1. RbSr₂I₄Br (#140): r²SCAN+rVV10 computed least direct gap 4.07 eV
2. rubidium cadmium antimonide (RbCdSb) (#187): HSEsol computed least direct gap 0.73 eV, density 4.83 g/cm³, energy above competing phases 26 meV/atom
3. bismuth iridium sulfide (BiIrS) (#29): HSE06 computed least direct gap 1.59 eV
4. bismuth manganese vanadium oxide (BiMnVO₅) (#2): r²SCAN+rVV10 computed least direct gap 1.35 eV [observed: band gap = 1.8 eV (powder, diffuse reflectance)]
5. Na₃GaGeO₅ (#33): r²SCANh computed least direct gap 4.23 eV, density 3.72 g/cm³, energy above competing phases 25 meV/atom
6. lithium silver fluoride (LiAgF₄) (#14): HSE06 computed least direct gap 3.40 eV
7. rubidium vanadium bromide (RbVBr₃) (#194): r²SCAN+U+rVV10 computed least direct gap 3.14 eV
8. scandium(III) telluride (#70): HSE06 computed least direct gap 0.70 eV
9. sodium ruthenium vanadium oxide (Na₂RuVO₆) (#1): r²SCAN computed least direct gap 0.89 eV
10. Ba3Al2P4 (C2/c): HSE06 computed least direct gap 1.76 eV
11. RbInS2 (I4/mcm): HSE06 computed least direct gap 3.28 eV
12. KCuTh(CN₂)₃ (#173): r²SCANh computed least direct gap 3.49 eV, computed band gap with spin-orbit coupling 3.38 eV, density 3.87 g/cm³, energy above competing phases 9 meV/atom
13. cesium thallium aluminum fluoride (Cs₂Tl₂Al₃F₁₃) (#10): r²SCAN+rVV10 computed least direct gap 5.51 eV
14. lead(II) oxide (#176): HSE06 computed least direct gap 3.16 eV [observed: PbO (P4/nmm): smallest direct gap = 2.84 eV (300 K, optical absorption)]
15. AgCo₂SeCl₃ (#17): r²SCAN computed least direct gap 0.98 eV
16. BiHgO₂I (#99): HSE06 computed least direct gap 2.96 eV
17. Zn2SiS4 (I-42m): r²SCANh computed least direct gap 4.41 eV, density 3.29 g/cm³, energy above competing phases 6 meV/atom
18. As₂TeSe₂ (#160): r²SCAN+rVV10 computed least direct gap 0.73 eV
19. cadmium indium sulfide (Cd₃In₂S₆) (#156): HSE06 computed least direct gap 1.71 eV
20. gold indium selenide (AuInSe₂) (#49): HSE06 computed least direct gap 2.51 eV
21. AgInCr4S8 (F-43m): r²SCAN computed least direct gap 0.77 eV
22. cubic sodium selenoantimonate: HSE06 computed least direct gap 2.08 eV, density 3.95 g/cm³, energy above competing phases -8 meV/atom
23. potassium copper antimonide (K₂CuSb) (#63): HSEsol computed least direct gap 1.93 eV, computed band gap with spin-orbit coupling 1.70 eV, density 3.44 g/cm³, energy above competing phases -18 meV/atom
24. V3TeBr7 (P1): r²SCAN+U+rVV10 computed least direct gap 0.79 eV